Computed values

chalcopyrite magnesium silicon phosphide
functional: LDA
computed largest spacing between adjacent energy levels near the Fermi level: 1.216 eV
computed E_gap (HOMO-LUMO): 1.216 eV
measured: band gap = 2.34 eV (chalcopyrite, UV-vis-NIR transmittance)

monoclinic Ba₂V₂O₇ (barium pyrovanadate) [C2/m, monoclinic], (1 1 0) facet, film 6.2 angstroms in thickness
functional: HSE12s
remark: doubtful: it includes the strain energy of another functional's geometry
surface energy σ: 0.49 J/m^2

cubic Ag₄MoWO₈ [F4̄3m, cubic]
functional: PET-OMat-S (machine-learned potential)
highest Γ-point phonon frequency of the simulation cell: 841.4 cm^-1

NbRu3Si2 [P4/mmm]
functional: r2SCAN
remark: doubtful
DOS within ~0.4 eV of E_F: 0.500 states/eV per atom

monoclinic Sr₂SnI₆ [C2/m, monoclinic], nanosheet, thickness 1 layer
functional: r²SCAN+rVV10
ionisation energy: 6.34 eV

hexagonal MoRu₅ [P6̄m2, hexagonal], Ni-for-Ru substitution (site 4 of 6), with 3.33% nickel
functional: r2SCAN
unit-cell edge length a: 2.715 Å
c lattice constant: 25.90 Å
average bond length at the dopant site (12 nearest neighbors): 2.691 Å
atomic volume change ΔΩ/Ω_0: -0.526 %

Hf5Ge3 [P63/mcm], In substituting for Ge, 1 in 12
functional: r²SCAN-L
remark: doubtful: it includes the strain energy of another functional's geometry
substitution energy: 1.58 eV

Au2Cu3 [I4/mmm]
functional: r2SCAN
computed band gap: 0.00 eV

orthorhombic Sr₂Au₂Sb [Immm, orthorhombic]
functional: HSE06
DOS within ~0.4 eV of E_F: 0.408 states/eV per atom
G_Hill: 17.06 GPa
E_VRH: 45.87 GPa
Poisson's ratio ν_H in the Hill approximation: 0.344

orthorhombic ScTaN₂O [Ima2, orthorhombic]
functional: MVS
conduction-band effective mass: 0.47 m_e

orthorhombic ZrMo₂ReS₈ [Pmm2, orthorhombic], Fe-for-Mo substitution (site 2 of 2), substitution level 1/4
functional: rVV10
DOS within ~0.4 eV of E_F: 0.420 states/eV per atom

full-Heusler MnFe₂Si
functional: PBEsol+DMFT
maximum long-time d-shell magnetic moment in the paramagnetic phase: 2.666 μ_B
largest instantaneous d-shell moment m_inst: 3.012 μ_B

MgSc2InN [P4/mmm], neutral Sc vacancy, 30-atom cell, from the pure elements
functional: PBEsol
formation energy E_f: 3.34 eV

MnFe2Ga [Immm], (010) surface, 4.0 Å film
functional: PBEsol
magnetic moment: 2.03 μB per atom

monoclinic HfVS₂Se₂ [C2/m, monoclinic], nanosheet, thickness 1 layer
functional: HISS
magnetic moment: 0.19 μB per atom

rhombohedral bismuth ferrite [R3c, rhombohedral], Ni-for-Fe substitution, substitution level 1/6
functional: r2SCAN
total magnetic moment per cell: 1.995 μ_B
largest atomic spin magnetic moment: 3.952 μ_B

orthorhombic Na₄TlI₅ [Immm, orthorhombic], (0 0 1) facet, film 11.5 angstroms in thickness
functional: HSEsol
computed band gap: 3.60 eV

Fe2Pt [Pnma], neutral B interstitial, 24-atom cell
functional: r2SCAN
maximum displacement of a host atom from its unrelaxed position: 0.220 Å

tetragonal Hg₃ZnTe₄ [I4̄2m, tetragonal]
functional: HSE06
conduction-band effective mass: 0.03 m_e

Pd [R-3m], (0001) surface, 6.8 Å film
functional: rVV10
DOS within ~0.2 eV of E_F: 2.570 states/eV per atom

monoclinic Mg₂Zn₄S₃Se₃ [Cm, monoclinic], neutral S-on-Se antisite defect (next to 4 Zn), 48-atom simulation cell
functional: r²SCAN+D4
computed largest spacing between adjacent energy levels near the Fermi level: 2.388 eV
computed E_gap (HOMO-LUMO): 2.388 eV

rhombohedral Ir₃Cu₂ [R3̄m, rhombohedral]
functional: MACE-MPA-0 (machine-learned potential)
remark: without LO-TO splitting
ω_max(Γ): 226 cm^-1

trigonal Mn₄FeGe₃ [P3̄1m, trigonal], neutral Fe-on-Ge antisite defect, pure-element reservoirs, 32-atom supercell
functional: PBEsol
formation energy E_f: 1.40 eV

orthorhombic CdTe (cadmium telluride) [Pbca, orthorhombic], (1 0 0) facet, film 7.8 angstroms in thickness
functional: LDA
conduction band minimum below the vacuum level: 4.89 eV
measured: CdTe (zinc blende, F-43m): electron affinity = 4.28 eV (300 K)

orthorhombic MgPt₂AlGa [Fmm2, orthorhombic]
functional: PET-MAD-S 1.6 (machine-learned potential)
bulk modulus B_0: 115 GPa

tetragonal Mg₄ZnIn₅ [P4/mmm, tetragonal], (1 1 0) facet, film 4.5 angstroms in thickness
functional: LDA
remark: doubtful: it includes the strain energy of another functional's geometry
surface energy σ: 0.72 J/m^2

orthorhombic CrIr [Cmmm, orthorhombic], (1 0 0) facet, film 8.6 angstroms in thickness
functional: PBEsol+DMFT
maximum long-time d-shell magnetic moment in the paramagnetic phase: 3.856 μ_B
largest instantaneous d-shell moment m_inst: 4.044 μ_B

L12 TaCo₃ [Pm3̄m, cubic], Zr-for-Co substitution, substitution level 1/24
functional: HSE06
substitution energy: 1.37 eV

monoclinic K₂ZnTe₂ [C2/c, monoclinic], neutral K self-interstitial, pure-element reservoirs, 30-atom supercell
functional: HSE06
remark: doubtful: it includes the strain energy of another functional's geometry
formation energy E_f: 1.34 eV

SrNiF₄, slab cut parallel to the (010) plane, ~7 Å thick, indexed on the ordered crystal's axes, outermost F replaced by Br
functional: r2SCAN
conduction band minimum below the vacuum level: 5.06 eV

Ta2Si [Pnma], (100) surface, 13.4 Å film
functional: LDA
DOS within ~0.2 eV of E_F: 0.619 states/eV per atom

6H-silicon carbide [P6₃mc, hexagonal], Se-for-Si substitution (site 3 of 3), substitution level 1/24
functional: vdW-DF2
remark: doubtful: it includes the strain energy of another functional's geometry
substitution energy: 6.28 eV